We ran MACE-MPA-0 (machine-learned potential) on IrNiSi₂ (Pmc2₁, no. 26) and found that its volume is 13 Å³ per atom.
When ordered GeS₀.₅Se₀.₅ (P2₁/m, no. 11) is calculated with optB86b-vdW, the volume is 22 Å³ per atom.
We ran DFT-PBEsol on LiZn2Mn3O8 (R3m) and found that its volume is 10 Å³ per atom.
When Ba₄Zr₂SnPbO₁₂ (I4/mmm, no. 139) is calculated with DFT-PBEsol, the volume is 15 Å³ per atom.
We ran PET-MAD-S 1.6 (machine-learned potential) on YScN₂ (Pmmn, no. 59) and found that its volume is 13 Å³ per atom.
We ran GFN1-xTB (tight binding) on Al₆SbAs₄P (Cm, no. 8) and found that its volume is 22 Å³ per atom.
When InAlO₃ (R32, no. 155) is calculated with DFT-PBEsol, the volume is 11 Å³ per atom.
When BaSr₂Ti₃O₉ (P3̄m1, no. 164) is calculated with DFT-PBE, the volume is 12 Å³ per atom.
When CdMg₃STe₃ (Pmm2, no. 25) is calculated with r2SCAN+D4, the volume is 31 Å³ per atom.
When cadmium orthostannate (Pbam, no. 55) is calculated with DFT-PBE, the volume is 13 Å³ per atom. Measurements on it find a volume of 12.51 Å³/atom (diffraction).
We ran BKS (force field) on silicon dioxide (Pna2₁, no. 33) (remark: doubtful: it relaxed to a cell whose proportions differ from the given one's by over 8%) and found that its volume is 15 Å³ per atom. Experiment gives SiO2 (P3221) a volume of 12.54 Å³/atom (diffraction).
When ordered AlP₀.₅As₀.₅ (P3m1, no. 156) is calculated with DFT-PBEsol, the volume is 22 Å³ per atom.
When hexagonal cadmium(II) telluride is calculated with DFT-PBE, the volume is 36 Å³ per atom. In the lab, CdTe (F-43m) shows a volume of 34.01 Å³/atom (diffraction).
We ran DFT-PBEsol on Ca₂MgNi₃H₉ (P3̄m1, no. 164) and found that its volume is 8 Å³ per atom.
We ran MACE-MPA-0 (machine-learned potential) on Ta₃Nb₃C₄N₂ (Pm, no. 6) and found that its volume is 12 Å³ per atom.
When Cd4Zn2SeSTe4 (C2) is calculated with DFT (r2SCAN), the volume is 30 Å³ per atom.